DFT results

| crystal | symmetry | case | method | remark | result | experimental value |
|---|---|---|---|---|---|---|
| BaCuB2O5 | C2, no. 5 | - | RPBE | - | length of lattice vector a 6.549 Å; lattice parameter b 9.359 Å; c-axis length 4.262 Å; lattice parameter β 96.88 ° | a = 6.485, b = 9.165, c = 3.971 Å (on the paper's own axes) |
| cubic titanium tetrabromide | - | - | rev-vdW-DF2 | - | enthalpy of formation -1.19 eV/atom | formation enthalpy = -616.7 kJ/mol (298 K) |
| chromium trifluoride | R-3c, no. 167 | - | DFT-LDA | - | enthalpy of formation -2.76 eV/atom | formation enthalpy = -1173 kJ/mol (298 K) |
| Hf3Si2 | P4/mbm, no. 127 | - | GGA-PBE | - | volume 18.1 Å³ per atom | - |
| K2EuGeSe5 | P2_1/c, no. 14 | - | PBE0 | - | volume 30.0 Å³ per atom | volume = 29.22 Å³/atom (167 K, diffraction) |
| cervantite (antimony(III,V) oxide) | - | - | r²SCAN | - | computed Eg^dir 2.68 eV | band gap = 3.26 eV (powder, UV-vis absorption at room temperature) |
| orthorhombic terbium manganite | - | - | HSEsol | in its own antiferromagnetic order; 4f moments left out | magnetic moment 0.00 μB/atom | - |
| 1T-chromium ditelluride | - | - | AM05 | - | magnetic moment 0.79 μB/atom | saturation moment per atom = 0.5667 μB |
| double perovskite Ba2YbTaO6 | - | - | PBEsol+U | of the electrons alone, at long wavelengths, on the crystal relaxed again in that | refractive index n 2.18 | - |
| cubic chromium mononitride | - | - | optB88-vdW | - | computed energy band gap 0.00 eV | - |
| zirconium germanate | I4_1/a, no. 88 | - | HSE06+D3 | - | K0 242 GPa | bulk modulus = 238 GPa |
| MgGa2S4 | C2/c | - | B3LYP | - | enthalpy of formation -1.09 eV/atom | - |
| alpha-cadmium phosphide | - | - | AM05 | - | volume 23.2 Å³ per atom | Cd3P2 (Pn-3m): volume = 22.25 Å³/atom (diffraction) |
| Cs2SnI6 | Fm-3m | - | GGA-PBEsol | without LO-TO splitting | maximum zone-center phonon frequency (no LO-TO splitting) 158 cm-1 | - |
| scheelite-type strontium molybdate | - | - | HSE | without LO-TO splitting | maximum zone-center phonon frequency (no LO-TO splitting) 933 cm-1 | highest zone-centre phonon = 887 cm⁻¹ (powder, Raman) |
| orthorhombic strontium bismuth niobate | - | - | r²SCANh | - | computed Eg^dir 3.57 eV | band gap = 3.43 eV (powder, UV-visible absorption edge) |
| Ba3Dy2P4S16 | Pbcn, no. 60 | - | BEEF-vdW | - | length of lattice vector a 19.504 Å; lattice parameter b 10.456 Å; c-axis length 12.837 Å | a = 19.112, b = 10.265, c = 12.602 Å (293 K, diffraction, on the paper's own axes) |
| MnSO4 | Cmcm | - | r²SCAN+D4 | in its own antiferromagnetic order | magnetic moment 0.00 μB/atom | - |
| YNiC2 | Amm2, no. 38 | - | r²SCAN0 | - | enthalpy of formation -0.41 eV/atom | - |
| YNiAl2 | Cmcm | on the r2SCAN structure | RPA | - | enthalpy of formation -0.67 eV/atom | - |
| rhombohedral bismuth | - | - | r²SCAN0, Reuss's bound, as under hydrostatic pressure | - | K0 21 GPa | bulk modulus = 30 GPa |
| B19 TiPd | - | - | HSEsol | - | spin moment per Ti atom 0.86 μB | - |
| tetragonal terbium orthophosphate | - | - | DFT-LDA | - | K0 168 GPa | - |
| γ-Ni31Si12 | - | - | optB88-vdW | - | spin moment per Ni atom 0.00 μB | - |
| palmierite-type barium orthovanadate | - | - | SCAN | - | length of lattice vector a 5.777 Å; c-axis length 21.311 Å | a = 5.78, c = 21.34 Å (single crystal, 298 K) |
| manganese phosphorus trisulfide | C2/m, no. 12 | - | vdW-DF2 | in its own antiferromagnetic order | magnetic moment 0.00 μB/atom | - |
| brucite (magnesium dihydroxide) | - | - | HSE | - | enthalpy of formation -1.79 eV/atom | formation enthalpy = -924.66 kJ/mol (brucite, 298.15 K) |
| thorium(IV) nitride | R-3m, no. 166 | - | SCAN | - | volume 16.9 Å³ per atom | volume = 16.94 Å³/atom (diffraction) |
| alpha-calcium tetraborate | - | - | revPBE | - | enthalpy of formation -2.47 eV/atom | formation enthalpy = -3360.3 kJ/mol (single crystal, 298 K) |
| rock salt manganese monoxide | - | - | AM05 | - | computed energy band gap 0.91 eV | band gap = 3.6 eV (manganosite) |
| olivine cobalt(II) orthosilicate | - | - | vdW-DF3-opt2 | - | length of lattice vector a 10.018 Å; lattice parameter b 5.894 Å; c-axis length 4.844 Å | a = 10.287, b = 5.989, c = 4.778 Å (55 K, diffraction, on the paper's own axes) |
| iridium sesquisulfide | Pbcn, no. 60 | - | r²SCAN+rVV10 | - | enthalpy of formation -0.52 eV/atom | formation enthalpy = -234 kJ/mol |